Simulation summary

TaTiSi2, (010)-cut slab, thickness ≈ 10 Å, indices referred to the ordered cell, Hf substituted for the outermost Ta by DFT-PBEsol => vacuum work function 3.9 eV
(11-20)-oriented ordered W0.5Mo0.5N surface [P-6m2], 5.7 Å thick layer by r2SCAN+rVV10 => vacuum work function 4.6 eV
(10-11)-oriented Mo2N surface [R-3m], 7.3 Å thick layer by DFT (LDA) => vacuum work function 4.3 eV [measured: Mo2N (phase not stated): work function 5.33 eV]
(0 1 0)-oriented PdSeS surface [Pca21], 5.7 Å thick layer by DFT-PBEsol => vacuum work function 4.8 eV
(11-20)-oriented NbVC surface [P3m1], 7.6 Å thick layer by DFT-PBE => vacuum work function 3.4 eV
(1 1 0)-oriented L10 NiPt surface [P4/mmm], 15.4 Å thick layer by DFT-PBE => vacuum work function 5.3 eV
FeRh, (110) film, about 10 Å thick by DFT-PBEsol => vacuum work function 4.9 eV
(1 0 0)-oriented VNbO4 surface [Imm2], 7.9 Å thick layer by RPBE => vacuum work function 4.0 eV
MgO, (110)-cut slab, ~8 Å thick, outermost Mg replaced by Cu by DFT (LDA) => vacuum work function 5.8 eV
HfTaSe4 [C2/m], 2D sheet, thickness of 2 layers by PBE+D3(BJ) => vacuum work function 4.8 eV
Li2MgPb [P63/mmc], (0001) surface, 8.6 Å film by HSEsol (remark: doubtful: the k-mesh, or the interpolation on it, may be too coarse) => vacuum work function 3.2 eV
karelianite (V2O3), (0001) slab, 9.6 Å thick layer by DFT-PBE => vacuum work function 3.3 eV [measured: V2O3 (R-3c): work function 4.9 eV (photoemission spectroscopy)]
(1 1 0)-oriented Li2RhGa surface [F-43m], 6.3 Å thick layer by DFT (r2SCAN) => vacuum work function 3.7 eV
(0 0 1)-oriented rocksalt ScC surface [Fm-3m], 4.6 Å thick layer by DFT (r2SCAN) => vacuum work function 4.6 eV
(0 1 0)-oriented PdNiSi2 surface [P21/m], 8.4 Å thick layer by DFT (LDA) => vacuum work function 5.0 eV
(1 1 0)-oriented bcc Fe surface, 10.0 Å thick layer by DFT-PBE => vacuum work function 4.8 eV [measured: work function 5.12 eV ((110) face)]
(1 1 1)-oriented CaF2-type CoSi2 surface, 18.4 Å thick layer by DFT-PBEsol => vacuum work function 5.1 eV [measured: CoSi2 (Fm-3m): work function 4.55 eV (polycrystal)]
(1 0 0)-oriented TaAs surface [I41md], 6.9 Å thick layer by DFT (r2SCAN) => vacuum work function 4.9 eV
HfZrSi2 [P21/m], (100) surface, 10.6 Å film by DFT-PBE => vacuum work function 3.6 eV
(1 0 0)-oriented VReSi4 surface [C2/m], 19.1 Å thick layer by DFT (r2SCAN) => vacuum work function 4.6 eV
AuAg3, (0001)-cut slab, ~10 Å thick, outermost Ag replaced by In by DFT-PBE => vacuum work function 4.1 eV
ordered Mg0.5Cd0.5, (110)-cut slab, ~8 Å thick, outermost Cd replaced by Pb by DFT (LDA) => vacuum work function 3.8 eV
(11-20)-oriented PdAu surface [R-3m], 8.5 Å thick layer by DFT-PBEsol => vacuum work function 5.2 eV
(1 0 0)-oriented Cu6Zn surface [C2/m], 5.1 Å thick layer by DFT-PBEsol => vacuum work function 4.7 eV
TaNb2C3 [I4/mmm], (001) surface, 6.7 Å film by DFT (LDA) => vacuum work function 3.8 eV
(1 0 0)-oriented alpha-Nb2C surface [Pnma], 5.4 Å thick layer by DFT-PBEsol => vacuum work function 3.5 eV
(0 1 0)-oriented TiVCo2Si2 surface [P21/m], 3.6 Å thick layer by DFT-PBEsol => vacuum work function 4.7 eV
(10-10)-oriented α-Ti surface, 5.1 Å thick layer by DFT-PBE => vacuum work function 4.0 eV [measured: Ti (P63/mmc): work function 4.3 eV (approximate value)]
(11-20)-oriented NaCrSe2 surface [R-3m], 7.4 Å thick layer by DFT (LDA) => vacuum work function 4.3 eV
(0 1 0)-oriented CoNiGeSi surface [Pmc21], 17.5 Å thick layer by DFT-PBEsol => vacuum work function 4.4 eV
PtPd, (101)-cut slab, t_film ≈ 14 Å, surface ∥ parent {111}_cubic, outermost Pt → Au by DFT-PBEsol => vacuum work function 5.4 eV
PtCrSb2, (10-10) film, about 7 Å thick by AM05 => vacuum work function 4.6 eV